Simulation summary

## K₅In₄Br₉ (I4/mmm, #139)
r2SCAN+rVV10 results
atomic volume: 35.0 A^3/atom

## Cu7Se4 (P-43m)
r²SCAN results
atomic volume: 16.9 A^3/atom

## Li₂Co₁₂Ni₇ (P3m1, #156)
r²SCAN results
atomic volume: 10.9 A^3/atom

## CsHgCl₃ (P3₂, #145)
r2SCAN+rVV10 results
atomic volume: 30.8 A^3/atom
observed: CsHgCl3 (P21/c): volume = 31.11 Å³/atom (diffraction)

## Al2S3 (R-3c)
r2SCAN+rVV10 results
atomic volume: 17.1 A^3/atom

## Mg4Ag11Be (Amm2)
r²SCAN results
atomic volume: 17.0 A^3/atom

## TiNi₂Cu (I4/mmm, #139)
r²SCAN results
atomic volume: 11.8 A^3/atom

## Ni₆PtO₈ (Fm-3m, #225)
r²SCAN results
atomic volume: 9.8 A^3/atom

## ordered HgTe₀.₅Se₀.₅ (R3m, #160)
r2SCAN+rVV10 results
atomic volume: 31.8 A^3/atom

## ordered Ge₀.₂₅Si₀.₇₅ (P-3m1, #164)
r²SCAN results
atomic volume: 20.7 A^3/atom

## Nd₂SmPa₃O₁₂ (Fddd, #70)
r²SCAN results
atomic volume: 13.5 A^3/atom

## Bi₈In₃IrTa₄O₂₈ (P1, #1)
HSE results
atomic volume: 14.3 A^3/atom